| formula | space group | case | functional | result | measured |
|---|---|---|---|---|---|
| WMoCuAl$_5$ | P4/mmm | - | DFT-PBEsol | length of lattice vector a 3.755 Å; c 8.178 Å | - |
| Sn3GeO8 | Immm | - | DFT-r2SCAN | length of lattice vector a 6.252 Å; b-axis length 6.620 Å; c 6.632 Å | - |
| TiPtSi | I-4m2 | ε$_{biaxial}$ = -0.8%, strain plane (001) in the ordered-cell basis | DFT-PBE | length of lattice vector a 4.138 Å; c 5.951 Å | - |
| TaMoSe$_2$Te$_2$ | P-6m2 | Te-site Bi, substitution level 1/8 | rev-vdW-DF2 | length of lattice vector a 3.467 Å; c 13.55 Å; mean dopant–neighbour distance over the 3 closest atoms 2.915 Å; volumetric strain based on volume per atom -0.242 % | - |
| GeBi$_2$Sb$_2$Te$_7$ | P3m1 | Bi-site Sn (site 1 of 2), substitution level 1/6 | rev-vdW-DF2 | length of lattice vector a 4.330 Å; c 23.70 Å; mean dopant–neighbour distance over the 6 closest atoms 3.142 Å; volumetric strain based on volume per atom -0.753 % | - |
| L10 NiPt | - | - | DFT-PBEsol | length of lattice vector a 2.682 Å; c 3.565 Å | - |
| W2S3Se | P-3m1 | - | PBE+D3(BJ) | length of lattice vector a 3.183 Å; c 24.61 Å | - |
| FeCoB | Ima2 | - | DFT-PBEsol | length of lattice vector a 4.149 Å; b-axis length 4.975 Å; c 4.968 Å | - |
| WMoN2 | P3m1 | Sn substituting for W (site 2 of 2), 12.5% Sn | DFT (LDA) | length of lattice vector a 2.830 Å; c 11.55 Å; mean dopant–neighbour distance over the 6 closest atoms 2.372 Å; volumetric strain based on volume per atom 2.144 % | - |
| Zn$_3$InGaO$_6$ | R3m | O-site F (site 5 of 6), with 16.7% fluorine | DFT-PBEsol | length of lattice vector a 3.336 Å; c 42.36 Å; mean dopant–neighbour distance over the 4 closest atoms 2.357 Å; volumetric strain based on volume per atom 5.396 % | - |
| ordered GaSe$_{0.5}$S$_{0.5}$ | - | 2D slab | DFT-PBE | length of lattice vector a 3.732 Å; b-axis length 19.36 Å; nearest-neighbor distance averaged over all atoms 2.414 Å; height difference Δz between the highest and lowest atoms 4.959 Å; average nearest-neighbor distance around Ga (CN = 4) 2.447 Å | - |
| Li2AgSn | F-43m | - | DFT-PBE | length of lattice vector a 6.590 Å; mass per unit volume 5.581 g/cm3; nearest-neighbor distance averaged over all atoms 2.854 Å; smallest interatomic separation 2.854 Å | a = 6.552 Å (diffraction) |
| ordered HfS$_{1.75}$Se$_{0.25}$ | P3m1 | S-site Cl (site 2 of 3), substitution level 1/21 | PBE+D3(BJ) | length of lattice vector a 7.218 Å; c 5.859 Å; mean dopant–neighbour distance over the 3 closest atoms 2.680 Å; volumetric strain based on volume per atom 0.014 % | - |
| ordered Sn$_{0.2}$Ge$_{0.8}$Te | R3m | Te-site I (site 4 of 5), with 20% iodine | rev-vdW-DF2 | length of lattice vector a 4.164 Å; c 57.47 Å; mean dopant–neighbour distance over the 6 closest atoms 3.317 Å; volumetric strain based on volume per atom 0.917 % | - |
| TaMoN$_2$ | - | (10-10)-oriented slab, thickness ≈ 8 Å | DFT-PBE | length of lattice vector a 2.892 Å; b-axis length 5.783 Å; nearest-neighbor distance averaged over all atoms 2.136 Å; height difference Δz between the highest and lowest atoms 6.284 Å | - |
| Ru$_2$CoCuAl$_8$ | P4/mmm | - | DFT-PBE | length of lattice vector a 6.005 Å; c 5.478 Å | - |